Relaxed structures from a DFT study of interstitial Ag in MgAl2O4 (Fd-3m)

They can include metastable forms and reference structures, such as a clean host or a free molecule. Learned potentials proposed many of the starting structures, and made any amorphous part.

A periodic cell (AgAl24Mg12O48, charge -1), relaxed in HSE06:
85
Lattice="-8.0847 -4.0424 4.0424 -4.0424 4.0424 8.0847 -4.0424 8.0847 -4.0424" pbc="T T T"
Al -4.033 6.046 -2.093
O -5.92 6.115 -1.994
O -5.85 7.85 -0.266
O -4.097 6.141 -0.19
Al -2.085 1.925 -0.082
O -9.94 4.017 -0.045
Al -8.037 4.08 0.026
Al -5.994 5.99 -0.049
O -3.976 1.87 0.113
O -6.131 4.095 0.086
O -7.9 5.963 0.134
Mg -11.144 5.134 0.973
Mg -7.125 1.018 1.099
Mg -6.224 9.015 1.095
O -2.044 1.792 1.731
Al -2.002 -0.071 1.91
O -3.927 0.075 1.913
O -10.234 1.95 1.921
O -7.91 4.153 1.944
O -5.986 5.784 1.862
O -12.191 3.905 2.037
Al -5.979 3.966 2.027
Al -7.939 6.065 2.032
Al -3.922 1.964 2.076
O -4.106 3.86 2.147
O -9.972 6.224 2.115
O -8.296 -0.111 2.152
O -5.918 2.075 2.221
O -7.339 7.772 2.286
Mg -9.165 3.112 2.991
Mg -5.152 7.068 3.043
Mg -5.088 -0.926 3.155
O -3.236 2.272 3.793
O -8.315 -1.964 3.889
O -10.145 -0.157 3.901
Al -12.083 4.014 3.923
O -8.202 6.142 3.942
O -9.984 7.989 3.864
O -5.91 3.846 3.972
Al -10.108 6.099 4.009
Al -7.971 8.085 3.987
Al -8.322 -0.051 4.052
O -6.559 -0.008 4.124
Al -6.361 2.002 4.081
Al -3.935 3.992 4.085
O -10.265 4.201 4.139
O -12.095 5.978 4.133
O -7.933 9.992 4.103
O -8.207 1.922 4.153
O -6.047 8.271 4.261
Mg -11.155 9.141 4.956
Mg -11.181 0.999 5.059
Ag -4.468 1.006 5.078
Mg -7.105 4.968 5.051
O -12.16 4.225 5.906
O -10.256 5.994 5.92
O -7.981 8.182 5.889
O -8.261 0.083 5.994
O -3.912 4.158 5.982
Al -6.4 0.001 6.067
Al -8.349 2.045 6.099
O -6.587 1.983 6.071
Al -10.221 4.095 6.077
O -6.026 6.142 6.134
Al -12.077 6.193 6.101
Al -6.099 8.087 6.063
O -10.179 2.204 6.197
O -8.361 3.983 6.165
O -12.18 8.074 6.205
O -13.929 6.344 6.289
Mg -5.099 2.932 6.965
Mg -9.064 7.05 7.035
Mg -9.398 -1.079 7.143
O -8.342 2.198 8.009
O -10.108 3.996 7.984
O -12.178 6.238 8.023
Al -8.158 4.045 8.08
O -6.244 4.052 8.096
Al -14.099 6.123 8.136
O -12.076 1.913 8.225
Al -10.198 2.117 8.165
O -10.135 0.303 8.293
Al -12.187 2.023 10.113
O -10.274 2.014 10.088
Al -10.076 0.121 10.169

A periodic cell (AgAl24Mg12O48, net moment 1 μB), relaxed in HSE06 with forces of up to 0.22 eV/Å left:
85
Lattice="-8.0847 -4.0424 4.0424 -4.0424 4.0424 8.0847 -4.0424 8.0847 -4.0424" pbc="T T T"
Al -4.025 6.081 -2.051
Al -2.032 4.061 -2.025
O -6.031 6.17 -1.943
O -4.137 6.17 -0.153
O -9.965 3.925 -0.11
O -5.861 7.992 -0.121
Al -2.041 2.041 -0.002
Al -8.031 3.981 0.043
Al -6.01 6.043 0.017
O -3.931 1.947 0.113
O -6.108 4.11 0.14
O -7.882 5.8 0.091
Mg -11.096 5.101 0.951
Mg -6.972 9.143 1.048
Mg -7.051 1.003 1.076
O -3.864 0.113 1.779
O -10.216 1.928 1.902
O -2.141 1.93 1.918
O -7.944 4.131 1.933
O -6.136 5.948 1.911
Al -1.977 0.043 1.99
Al -6.043 4.044 2.044
Al -8.05 6.058 2.026
Al -4.041 2.054 2.053
O -12.215 3.936 2.088
O -9.968 6.171 2.112
Mg -4.328 -1.851 2.191
O -8.248 -0.066 2.157
O -5.947 2.145 2.192
O -4.154 3.962 2.163
O -8.086 7.976 2.201
Mg -9.128 3.07 3.021
Mg -5.056 7.1 3.035
Ag -4.62 -0.224 3.821
O -10.068 -0.078 3.941
O -8.17 6.137 3.938
O -9.915 7.899 3.87
O -8.249 -1.862 3.962
O -4.126 2.232 4
O -5.971 3.959 3.963
Al -12.103 4.059 4.026
Al -10.068 6.034 4.022
Al -8.028 8.069 4.031
Al -8.237 0.061 4.091
Al -6.161 2.087 4.1
Al -4.064 4.083 4.079
O -7.965 10.004 4.146
O -8.105 2.015 4.231
O -10.227 4.16 4.165
O -11.99 5.981 4.154
O -6.143 8.223 4.166
O -6.511 0.254 4.27
Mg -10.956 8.974 4.876
Mg -11.142 1.042 5.083
Mg -7.077 5.052 5.09
O -10.202 5.977 5.944
O -7.985 8.214 5.923
O -6.229 1.943 6.039
O -12.011 4.17 5.953
O -3.942 4.2 5.995
Al -6.14 0.005 6.073
O -8.084 0.161 6.082
Al -8.135 2.034 6.106
Al -10.124 4.062 6.087
Al -12.093 6.079 6.052
O -12.206 8.093 6.142
O -10.032 2.16 6.228
O -8.215 3.94 6.213
O -13.975 6.225 6.184
O -5.977 6.209 6.181
Mg -9.154 -1.016 7.133
Mg -5.036 3.049 7.077
Mg -9.066 7.083 7.065
O -10.009 3.956 7.983
O -12.193 6.177 7.961
Al -10.173 2.046 8.096
O -8.214 2.14 8.112
Al -8.08 4.105 8.051
Al -14.13 6.078 8.093
O -10.245 0.144 8.223
O -12.05 1.945 8.226
O -6.147 4.193 8.156
O -10.245 1.92 10.001
Al -10.147 0.011 10.116
Al -12.135 2.076 10.154

A periodic cell (AgAl24Mg12O48, charge +5), relaxed in DD-RSH-CAM with forces of up to 0.41 eV/Å left:
85
Lattice="-8.0847 -4.0424 4.0424 -4.0424 4.0424 8.0847 -4.0424 8.0847 -4.0424" pbc="T T T"
Al -2.041 4.066 -1.995
Al -4.042 6.1 -2.007
O -5.997 6.198 -1.935
O -6.146 7.949 -0.151
O -9.95 3.927 -0.089
O -4.178 6.247 -0.111
Al -2.077 2.061 0.022
Al -8.076 3.896 0.011
Al -5.994 6.026 0.014
O -4.01 1.886 0.144
O -6.218 4.189 0.104
O -7.959 6.164 0.084
Mg -11.076 5.092 0.99
Mg -7.042 0.969 1.055
O -10.26 1.935 1.899
O -2.206 1.925 1.921
O -7.975 4.16 1.87
O -6.195 5.941 1.896
O -8.184 8.009 1.93
Mg -7.67 9.94 1.86
Al -1.974 0.055 2.002
Al -4.072 2.112 1.968
Al -6.071 4.05 2.029
O -3.959 0.092 2.127
Al -8.07 5.989 2.088
O -9.937 6.176 2.136
Al -10.169 8.045 2.055
Mg -4.473 -1.84 2.198
O -8.236 -0.074 2.193
O -5.947 2.159 2.161
O -4.168 3.941 2.188
O -12.267 3.96 2.151
Mg -9.083 3.007 3.016
Mg -5.101 7.131 3.002
O -8.132 6.215 3.912
O -9.867 7.937 3.862
O -8.247 -1.897 3.955
O -10.068 -0.097 3.952
Ag -4.05 0 4.049
O -4.185 1.933 3.973
Al -6.151 2.076 4.043
O -5.924 3.911 3.954
Al -11.997 4.071 4.037
Al -4.067 4.203 4.046
Al -10.065 6.04 4.035
O -7.978 9.982 3.991
Al -8.23 -0.013 4.062
O -10.16 4.156 4.148
O -11.98 5.955 4.145
O -5.995 0.153 4.209
O -7.966 1.854 4.169
Al -8.039 8.062 4.182
O -6.196 8.219 4.182
Mg -10.938 8.975 4.945
Mg -11.144 1.051 5.083
Mg -7.052 5.066 5.058
O -7.96 0.099 5.949
O -3.951 3.943 5.93
O -11.992 4.132 5.906
O -10.211 5.96 5.924
O -6.145 1.902 5.993
Al -12.115 5.99 6.038
O -8.012 8.253 5.983
Al -8.101 2.001 6.065
Al -10.102 4.035 6.052
O -9.967 2.123 6.201
O -8.173 3.89 6.159
O -13.94 6.233 6.2
O -5.974 6.183 6.218
O -12.234 8.2 6.212
Mg -9.151 -1.033 7.11
Mg -9.133 7.077 7.084
Mg -5.247 3.168 7.197
O -9.989 3.923 7.96
Al -8.146 4.081 7.96
O -12.19 6.138 7.951
Al -10.178 2.028 8.064
Al -14.091 6.073 8.12
O -10.277 0.131 8.189
O -12.079 1.962 8.234
O -8.207 2.161 8.152
O -6.318 4.207 8.279
O -10.33 1.867 9.984
Al -10.114 0.008 10.113
Al -12.155 2.11 10.147

A periodic cell (AgAl24Mg12O48, charge +5), relaxed in DD-RSH-CAM with forces of up to 0.13 eV/Å left:
85
Lattice="-8.0847 -4.0424 4.0424 -4.0424 4.0424 8.0847 -4.0424 8.0847 -4.0424" pbc="T T T"
Al -2.053 4.064 -2.017
Al -4.021 6.092 -2.016
O -5.971 6.222 -1.909
O -5.776 7.919 -0.18
O -9.957 3.921 -0.104
O -4.133 6.204 -0.128
Al -2.086 2.064 0.009
Al -8.075 3.919 0.003
Al -5.957 5.959 0.027
O -6.197 4.159 0.108
O -7.896 6.159 0.084
O -4.002 1.885 0.165
Mg -7.062 0.985 1.044
Mg -11.082 5.093 0.964
Mg -7.671 9.931 1.841
Al -1.937 0.069 1.943
O -10.252 1.928 1.874
O -2.188 1.917 1.934
O -7.974 4.173 1.86
O -6.172 5.943 1.887
O -8.24 8.014 1.942
Al -4.072 2.09 1.997
Al -6.071 4.05 2.029
O -3.902 0.085 2.116
O -12.222 3.939 2.109
Al -8.07 6.009 2.062
O -9.955 6.184 2.123
Al -10.206 8.033 2.114
Mg -4.472 -1.832 2.215
O -8.262 -0.064 2.172
O -5.971 2.158 2.17
O -4.168 3.927 2.198
Mg -9.098 3.022 2.993
Mg -5.081 7.116 3.013
O -8.274 -1.902 3.944
O -10.089 -0.1 3.943
O -5.945 3.942 3.95
O -8.141 6.215 3.894
O -9.888 7.933 3.89
O -4.246 1.943 3.973
Al -6.184 2.141 4.031
Al -11.961 4.069 4.044
Al -10.057 6.037 4.048
O -7.982 9.976 3.962
Al -8.266 -0.011 4.055
Ag -4.051 0.01 4.051
Al -4.067 4.182 4.054
Al -8.04 8.068 4.136
O -6.366 0.184 4.238
O -8.01 1.898 4.185
O -10.138 4.158 4.156
O -11.954 5.96 4.156
O -6.196 8.219 4.156
Mg -10.934 8.986 4.975
Mg -11.13 1.036 5.107
Mg -7.08 5.075 5.06
O -3.949 3.912 5.918
O -11.966 4.122 5.927
O -10.196 5.955 5.939
O -8.006 0.119 5.99
O -6.172 1.88 5.967
Al -12.099 5.97 6.042
O -8.012 8.249 5.953
Al -8.122 2.008 6.073
Al -10.09 4.036 6.075
O -9.975 2.13 6.225
O -8.173 3.893 6.189
O -13.929 6.221 6.172
O -5.989 6.188 6.203
O -12.236 8.23 6.224
Mg -9.146 -1.035 7.136
Mg -9.105 7.067 7.083
Mg -5.25 3.156 7.167
O -12.193 6.152 7.937
O -9.989 3.924 7.986
Al -8.144 4.074 8.006
Al -10.178 2.029 8.082
Al -14.092 6.071 8.102
O -10.27 0.137 8.204
O -12.076 1.949 8.247
O -8.203 2.166 8.18
O -6.297 4.21 8.251
O -10.34 1.879 10.013
Al -10.114 0.007 10.113
Al -12.17 2.13 10.142

A periodic cell (AgAl24Mg12O48, charge +4, net moment 1 μB), relaxed in DD-RSH-CAM with forces of up to 0.15 eV/Å left:
85
Lattice="-8.0847 -4.0424 4.0424 -4.0424 4.0424 8.0847 -4.0424 8.0847 -4.0424" pbc="T T T"
Al -4.05 6.093 -2.018
O -6.008 6.182 -1.949
O -6.139 7.922 -0.158
O -9.958 3.925 -0.095
O -4.183 6.236 -0.119
Al -2.073 2.069 0.027
Al -8.072 3.961 0.018
Al -6.012 6.004 0.012
O -4.001 1.899 0.148
O -6.188 4.161 0.112
O -7.95 5.982 0.087
Mg -11.08 5.086 0.988
Mg -7.048 0.99 1.052
Mg -7.683 9.934 1.832
O -10.259 1.933 1.896
O -2.197 1.932 1.925
O -7.97 4.14 1.895
O -6.194 5.939 1.896
Al -10.12 0.021 2.041
Al -1.989 0.052 2.007
Al -4.072 2.12 1.992
Al -6.071 4.05 2.029
O -8.186 7.998 1.98
O -3.958 0.102 2.076
O -12.273 3.955 2.141
Al -8.071 5.98 2.066
O -9.945 6.168 2.132
Al -10.154 8.048 2.051
Mg -4.459 -1.833 2.225
O -8.228 -0.08 2.185
O -5.949 2.161 2.161
O -4.172 3.96 2.162
Mg -9.083 3.005 3.025
Mg -5.095 7.11 3.006
O -10.052 -0.09 3.949
O -5.955 3.94 3.946
O -8.142 6.201 3.909
O -9.88 7.927 3.866
O -8.24 -1.892 3.955
Ag -4.049 0.008 4.049
Al -6.131 2.097 4.044
O -4.193 2.118 3.97
Al -12.031 4.066 4.043
Al -4.071 4.139 4.039
Al -10.069 6.032 4.03
O -7.977 9.985 3.998
Al -8.196 -0.008 4.057
O -11.987 5.951 4.144
Al -8.036 8.057 4.141
O -6.003 0.178 4.216
O -7.96 1.865 4.177
O -10.175 4.147 4.151
O -6.186 8.215 4.177
Mg -10.954 8.97 4.935
Mg -11.144 1.053 5.075
Mg -7.064 5.067 5.064
O -12 4.138 5.915
O -10.209 5.957 5.924
O -7.954 0.103 5.959
O -6.134 1.918 6.006
O -3.95 3.986 5.956
Al -12.117 6.018 6.044
O -8.005 8.246 5.964
Al -8.093 2.008 6.075
Al -10.107 4.038 6.059
O -9.968 2.125 6.203
O -8.18 3.896 6.178
O -13.953 6.232 6.2
O -5.975 6.186 6.218
O -12.235 8.157 6.186
Mg -9.148 -1.028 7.112
Mg -9.121 7.076 7.078
Mg -5.231 3.173 7.207
O -9.999 3.928 7.965
Al -8.149 4.086 8
O -12.196 6.166 7.951
Al -10.183 2.024 8.07
O -8.208 2.158 8.144
Al -14.087 6.077 8.114
O -10.27 0.133 8.195
O -12.074 1.934 8.233
O -6.304 4.216 8.276
O -10.316 1.868 9.984
Al -10.114 0.008 10.113
Al -12.153 2.083 10.141

A periodic cell (AgAl24Mg12O48, charge +3, net moment 2 μB), relaxed in DD-RSH-CAM with forces of up to 0.15 eV/Å left:
85
Lattice="-8.0847 -4.0424 4.0424 -4.0424 4.0424 8.0847 -4.0424 8.0847 -4.0424" pbc="T T T"
Al -6.041 7.943 -1.994
Al -4.056 5.977 -1.944
O -5.939 6.073 -1.869
O -9.98 3.832 -0.083
O -4.152 6.076 -0.063
O -5.917 7.839 -0.105
Al -8.082 3.97 0.043
Al -6.077 5.985 0.049
Al -2.016 2 0.118
O -3.916 1.889 0.201
O -6.192 4.079 0.166
O -7.984 5.868 0.154
Mg -6.295 9.622 0.254
Mg -11.15 4.933 1.008
Mg -7.074 0.951 1.057
O -3.936 0.078 1.971
O -10.238 1.819 1.959
Al -4.069 1.974 2.045
Al -6.082 3.995 2.048
O -7.981 4.076 1.954
O -6.206 5.871 1.966
Al -8.108 5.965 2.01
Al -10.157 7.974 2.043
O -2.14 1.871 2.125
O -10.046 6.112 2.132
Ag -8.087 9.987 2.136
O -8.223 -0.174 2.173
O -5.949 2.093 2.196
O -12.224 3.817 2.171
O -4.173 3.879 2.197
O -8.284 7.945 2.217
Mg -5.068 7.032 3.039
Mg -5.03 -1.04 3.115
Mg -9.131 2.977 3.061
O -8.281 6.147 3.882
O -8.204 -1.942 3.985
O -9.998 -0.189 3.972
Al -6.123 1.966 4.029
O -4.138 2.116 4.03
Al -4.038 4.066 4.032
Al -10.16 6.004 4.04
O -10.073 7.882 3.95
Al -8.085 -0.032 4.055
Al -12.11 3.907 4.073
O -5.944 3.884 4.066
Al -8.12 7.971 4.131
O -6.19 0.092 4.186
O -7.982 1.889 4.195
O -10.234 4.117 4.191
O -12.163 5.874 4.2
O -6.175 8.078 4.229
O -7.917 9.845 4.175
Mg -7.186 5.123 4.934
Mg -11.12 0.948 5.1
Mg -11.116 9.05 5.081
O -7.942 0.15 5.941
O -6.128 1.903 5.969
O -12.005 4.106 5.984
O -3.934 4.069 5.982
O -10.212 5.89 5.955
O -7.979 8.097 5.991
Al -8.133 2 6.093
Al -10.129 4.002 6.098
Al -12.067 5.996 6.123
Al -6.081 8.009 6.108
Al -14.086 8.089 6.133
O -9.986 2.113 6.211
O -8.041 3.891 6.231
O -5.937 5.968 6.235
O -14.087 6.123 6.194
O -12.236 7.885 6.211
Mg -5.829 3.802 6.519
Mg -8.969 -0.907 7.033
Mg -9.112 7.011 7.133
O -8.215 2.09 8.004
O -9.971 3.908 7.991
O -12.244 6.085 7.994
Al -10.096 2.002 8.13
O -10.213 -0.001 8.248
O -11.988 1.87 8.245
Al -8.108 4.011 8.187
Al -14.096 5.963 8.193
O -6.2 4.167 8.319
O -10.215 1.859 10.042
Al -12.097 2.02 10.159

A periodic cell (AgAl24Mg12O48, charge +2, net moment 1 μB), relaxed in DD-RSH-CAM with forces of up to 0.13 eV/Å left:
85
Lattice="-8.0847 -4.0424 4.0424 -4.0424 4.0424 8.0847 -4.0424 8.0847 -4.0424" pbc="T T T"
Al -2.032 4.056 -2.017
Al -4.034 6.074 -2.041
O -6.065 6.183 -1.922
O -9.964 3.935 -0.096
O -4.18 6.201 -0.138
O -6.035 7.984 -0.119
Al -2.041 2.05 0.001
Al -8.048 3.984 0.044
Al -6.018 6.011 0.027
O -3.947 1.922 0.136
O -6.133 4.128 0.143
O -7.906 5.835 0.09
Mg -11.11 5.081 0.981
Mg -7.045 1.004 1.061
Mg -6.921 9.268 1.119
O -3.952 0.094 1.884
O -10.232 1.92 1.903
O -2.172 1.916 1.924
O -7.951 4.136 1.93
O -6.171 5.952 1.908
Al -1.992 0.041 1.99
Al -4.053 2.101 2.02
Al -6.051 4.049 2.046
Al -8.068 6.007 2.044
O -8.182 7.983 2.03
O -12.267 3.934 2.128
O -9.97 6.181 2.108
Mg -4.35 -1.91 2.174
O -8.23 -0.083 2.155
O -5.938 2.152 2.194
O -4.161 3.961 2.166
Mg -9.114 3.036 3.033
Mg -5.052 7.085 3.04
Ag -4.413 -0.173 3.89
O -10.037 -0.086 3.942
O -8.166 6.179 3.903
O -9.905 7.909 3.858
O -8.233 -1.872 3.954
Al -8.168 0.03 4.05
O -4.147 2.18 3.988
O -5.961 3.961 3.962
Al -12.121 4.063 4.039
Al -10.081 6.028 4.019
Al -8.039 8.082 4.037
Al -6.143 2.126 4.096
Al -4.058 4.081 4.078
O -6.178 8.229 4.135
O -7.983 9.998 4.138
O -6.309 0.236 4.235
O -8.025 1.949 4.2
O -10.227 4.16 4.155
O -12.016 5.973 4.154
Mg -10.93 8.971 4.896
Mg -11.137 1.042 5.067
Mg -7.081 5.073 5.082
O -12.028 4.173 5.935
O -10.21 5.971 5.927
O -7.993 8.22 5.933
O -8.01 0.142 6.004
O -6.227 1.934 6.02
O -3.944 4.175 5.986
Al -6.141 0.009 6.098
Al -8.123 2.035 6.088
Al -10.123 4.052 6.073
Al -12.081 6.085 6.067
O -10.004 2.145 6.215
O -8.212 3.927 6.203
O -5.972 6.207 6.193
O -13.944 6.262 6.225
O -12.203 8.12 6.161
Mg -9.137 -0.997 7.087
Mg -5.074 3.07 7.092
Mg -9.082 7.074 7.074
O -10.005 3.939 7.97
O -12.191 6.188 7.968
Al -10.176 2.03 8.082
O -8.212 2.132 8.124
Al -8.112 4.09 8.054
Al -14.123 6.091 8.114
O -10.248 0.118 8.222
O -12.039 1.93 8.223
O -6.206 4.183 8.21
O -10.244 1.904 9.993
Al -10.153 0.02 10.129
Al -12.135 2.058 10.14

A periodic cell (AgAl24Mg12O48, charge +1), relaxed in DD-RSH-CAM:
85
Lattice="-8.0847 -4.0424 4.0424 -4.0424 4.0424 8.0847 -4.0424 8.0847 -4.0424" pbc="T T T"
Al -4.027 6.074 -2.048
O -6.043 6.176 -1.932
O -9.965 3.935 -0.111
O -4.156 6.181 -0.145
O -5.932 7.982 -0.121
Al -2.032 2.049 0
Al -8.042 3.998 0.039
Al -6.007 6.031 0.025
O -3.933 1.939 0.124
O -6.126 4.125 0.142
O -7.876 5.84 0.094
Mg -11.105 5.092 0.969
Mg -7.054 1.007 1.061
Mg -6.966 9.17 1.078
O -3.859 0.107 1.809
O -10.223 1.926 1.895
O -2.149 1.928 1.919
O -7.95 4.144 1.924
O -6.153 5.946 1.913
Al -10.113 0.019 2.019
Al -1.978 0.046 1.982
Al -4.043 2.064 2.031
Al -6.048 4.04 2.045
Al -8.058 6.043 2.04
O -12.24 3.93 2.109
O -9.969 6.18 2.109
O -8.142 7.977 2.133
Mg -4.337 -1.875 2.164
O -8.236 -0.075 2.156
O -5.945 2.14 2.192
O -4.16 3.945 2.17
Mg -9.125 3.059 3.028
Mg -5.049 7.087 3.042
Ag -4.568 -0.243 3.8
O -10.043 -0.082 3.94
O -8.169 6.155 3.921
O -9.914 7.901 3.869
O -8.236 -1.863 3.953
O -4.151 2.162 3.983
O -5.962 3.945 3.963
Al -12.125 4.059 4.035
Al -10.077 6.03 4.021
Al -8.032 8.075 4.016
Al -8.192 0.053 4.08
Al -6.165 2.094 4.104
Al -4.062 4.059 4.079
O -6.16 8.229 4.146
O -7.971 10 4.142
O -8.073 1.996 4.224
O -10.234 4.165 4.162
O -12.004 5.975 4.16
O -6.443 0.267 4.303
Mg -10.939 8.973 4.887
Mg -11.135 1.034 5.079
Mg -7.075 5.06 5.088
O -12.019 4.173 5.946
O -10.213 5.974 5.936
O -7.984 8.218 5.922
O -6.235 1.948 6.044
O -3.942 4.179 5.983
Al -6.147 0.014 6.094
O -8.058 0.166 6.068
Al -8.133 2.04 6.104
Al -10.124 4.059 6.085
Al -12.094 6.079 6.059
O -10.019 2.157 6.228
O -8.217 3.937 6.217
O -13.97 6.236 6.193
O -5.968 6.213 6.187
O -12.21 8.119 6.154
Mg -9.146 -1.006 7.114
Mg -5.052 3.062 7.086
Mg -9.074 7.081 7.068
O -10.003 3.946 7.982
O -12.199 6.195 7.957
Al -10.18 2.035 8.088
O -8.216 2.14 8.127
Al -8.084 4.102 8.059
Al -14.128 6.087 8.098
O -10.255 0.121 8.222
O -12.044 1.927 8.225
O -6.16 4.2 8.174
O -10.242 1.902 9.988
Al -10.153 0.01 10.117
Al -12.133 2.066 10.144

A periodic cell (AgAl24Mg12O48, net moment 1 μB), relaxed in DD-RSH-CAM with forces of up to 0.13 eV/Å left:
85
Lattice="-8.0847 -4.0424 4.0424 -4.0424 4.0424 8.0847 -4.0424 8.0847 -4.0424" pbc="T T T"
Al -4.04 6.047 -2.093
O -5.936 6.149 -1.976
O -4.124 6.156 -0.201
O -5.876 7.91 -0.205
Al -2.044 1.95 -0.097
O -9.957 3.961 -0.088
Al -6.025 6.022 -0.065
Al -8.057 4.067 0.003
O -3.952 1.887 0.066
O -6.159 4.146 0.087
O -7.931 5.959 0.125
Mg -7.087 1.023 1.045
Mg -11.14 5.092 0.96
Mg -6.134 8.542 1.544
O -2.043 1.819 1.703
Al -2.02 -0.028 1.933
O -3.925 0.117 1.885
O -10.229 1.907 1.875
O -7.932 4.16 1.923
O -6.072 5.919 1.882
Al -3.943 2.041 1.972
O -12.212 3.904 2.05
Al -5.998 4.039 1.995
O -4.162 3.982 2.046
Al -8.033 6.029 2.038
O -8.246 -0.121 2.113
O -9.994 6.218 2.106
O -5.928 2.127 2.178
O -7.735 7.778 2.292
Mg -9.172 3.08 2.975
Mg -5.065 -0.952 3.087
Mg -4.983 6.936 3.147
O -3.373 2.395 3.63
O -8.258 -1.945 3.872
O -10.076 -0.152 3.857
O -5.917 3.881 3.931
Al -12.1 4.024 3.921
O -10 7.975 3.854
Al -8.25 -0.05 4.023
Al -6.361 2.054 4.006
Al -3.924 4.035 4.027
Al -10.126 6.064 4.019
O -8.247 6.106 3.964
Al -8.048 8.049 4.035
O -6.443 0.047 4.148
O -8.157 1.916 4.132
O -10.276 4.16 4.146
O -12.039 5.953 4.133
O -6.082 8.207 4.149
O -7.947 9.965 4.105
Ag -4.34 1.126 4.947
Mg -11.12 1.022 4.992
Mg -11.149 9.119 4.987
Mg -7.097 4.989 5.054
O -12.181 4.171 5.927
O -10.263 5.947 5.935
O -7.968 8.172 5.889
O -8.208 0.079 5.965
O -6.463 1.915 6
O -3.896 4.131 5.954
Al -6.064 8.069 6.02
Al -6.393 -0.028 6.07
Al -8.271 2.025 6.087
Al -10.166 4.057 6.065
O -5.965 6.145 6.112
Al -12.089 6.156 6.075
O -10.112 2.181 6.188
O -8.302 3.943 6.156
O -13.947 6.242 6.227
O -12.196 8.02 6.196
Mg -5.084 2.967 7
Mg -9.091 7.066 7.037
Mg -9.398 -1.139 7.168
O -8.267 2.186 7.982
O -10.06 3.957 7.968
O -12.197 6.22 7.996
Al -8.118 4.047 8.062
O -6.224 4.084 8.096
Al -14.113 6.1 8.101
Al -10.107 2.073 8.157
O -10.096 0.269 8.281
O -11.976 1.867 8.254
Al -10.081 0.05 10.128
Al -12.125 1.999 10.119
O -10.231 1.965 10.069

A periodic cell (AgAl24Mg12O48, charge -1), relaxed in DD-RSH-CAM with forces of up to 0.12 eV/Å left:
85
Lattice="-8.0847 -4.0424 4.0424 -4.0424 4.0424 8.0847 -4.0424 8.0847 -4.0424" pbc="T T T"
Al -4.032 6.047 -2.09
O -5.916 6.127 -1.986
O -5.84 7.855 -0.255
O -4.102 6.143 -0.19
Al -2.078 1.927 -0.078
O -9.94 4.008 -0.057
Al -8.04 4.079 0.025
Al -5.994 5.995 -0.044
O -3.966 1.869 0.109
O -6.138 4.105 0.086
O -7.897 5.959 0.14
Mg -11.146 5.122 0.97
Mg -7.123 1.016 1.089
Mg -6.231 9.012 1.097
O -2.05 1.794 1.727
Al -2.002 -0.063 1.92
O -3.924 0.088 1.914
O -10.237 1.95 1.915
O -7.914 4.162 1.938
O -5.995 5.785 1.862
O -12.196 3.902 2.048
Al -5.982 3.974 2.027
Al -7.938 6.067 2.035
Al -3.917 1.975 2.07
O -4.115 3.868 2.139
O -9.985 6.229 2.12
O -8.296 -0.117 2.151
O -5.925 2.087 2.219
O -7.351 7.766 2.298
Mg -9.167 3.108 2.992
Mg -5.154 7.066 3.045
Mg -5.097 -0.931 3.145
O -3.242 2.289 3.775
O -8.314 -1.963 3.884
O -10.13 -0.156 3.895
Al -12.082 4.012 3.928
O -8.212 6.142 3.941
O -9.992 7.984 3.858
Al -8.316 -0.052 4.045
O -5.914 3.846 3.967
Al -10.112 6.098 4.008
Al -7.966 8.081 3.993
O -6.565 0.002 4.133
Al -6.366 2.007 4.077
Al -3.93 3.995 4.078
O -10.271 4.202 4.14
O -12.099 5.971 4.141
O -7.93 9.984 4.11
O -8.197 1.926 4.152
O -6.053 8.268 4.267
Mg -11.153 9.142 4.971
Mg -11.173 1.003 5.053
Ag -4.466 1.008 5.073
Mg -7.106 4.976 5.057
O -12.151 4.222 5.909
O -10.261 5.987 5.92
O -7.972 8.184 5.889
O -8.256 0.087 5.987
O -3.909 4.156 5.972
Al -6.413 0 6.066
Al -8.342 2.049 6.1
O -6.591 1.974 6.062
Al -10.212 4.092 6.077
O -6.017 6.141 6.141
Al -12.077 6.186 6.103
Al -6.093 8.086 6.062
O -10.163 2.205 6.197
O -8.36 3.98 6.172
O -12.186 8.061 6.208
O -13.92 6.331 6.287
Mg -5.106 2.937 6.974
Mg -9.068 7.053 7.037
Mg -9.4 -1.079 7.143
O -8.34 2.203 8.009
O -10.099 3.986 7.983
O -12.183 6.241 8.02
Al -8.153 4.046 8.083
O -6.245 4.058 8.108
Al -14.099 6.117 8.134
O -12.065 1.911 8.228
Al -10.191 2.11 8.164
O -10.141 0.303 8.294
Al -12.183 2.019 10.112
O -10.276 1.999 10.083
Al -10.078 0.109 10.162
